DFT results

RPBE predicts that In2 P1 Sb1 (space group P3m1) (+1.5% uniaxial strain along [0001]) has a volume of 32.3 Å^3/atom.
GFN1-xTB (tight binding) predicts that NbW2MoS8 (space group P3m1) has a volume of 17.0 Å^3/atom.
MACE-MPA-0 (machine-learned potential) gives Cd6S5Se (space group P3m1) (+1.6% biaxial strain in the (10-10) plane) a volume of 27.3 Å^3/atom.
PET-OMat-S (machine-learned potential) predicts that Ag1 Li1 (space group P3m1) (+2% uniaxial strain along [11-20]) has a volume of 17.5 Å^3/atom. Measurements on unstrained Ag1 Li1 (Pm-3m) find a volume of 15.90 Å³/atom (diffraction).
PBEsol predicts that C1 N1 Zr2 (space group Pmmm) has a volume of 12.3 Å^3/atom.
PBEsol predicts that MnP-type FeAs (space group Pnma) (+1.5% biaxial strain in the (100) plane) has a volume of 13.1 Å^3/atom. In the lab, unstrained FeAs (Pnma) shows a volume of 13.82 Å³/atom (diffraction).
PET-OMat-S (machine-learned potential) gives Ti2SiPb (space group P-6m2) (-1% biaxial strain in the (0001) plane) a volume of 19.8 Å^3/atom.
LDA predicts that In1 N4 Sc1 Y2 (space group P2/m) has a volume of 12.8 Å^3/atom.
rev-vdW-DF2 gives Pt1 Se6 Sn1 V1 (space group P3m1) (+0.5% uniaxial strain along [11-20]) a volume of 22.6 Å^3/atom.
PET-OMat-S (machine-learned potential) gives Pb2 S1 Se2 Sn2 Te1 (space group P4/mmm) (-0.75% biaxial strain in the (100) plane) a volume of 29.4 Å^3/atom.
LDA predicts that MgZn3Se4 (space group P3m1) (+3% biaxial strain in the (0001) plane) has a volume of 23.5 Å^3/atom.
PBEsol gives α-NaOH (space group Cmcm) (+1.5% biaxial strain in the (001) plane) a volume of 10.7 Å^3/atom. Experimentally, unstrained NaOH (P21/m) has a volume of 10.98 Å³/atom (diffraction).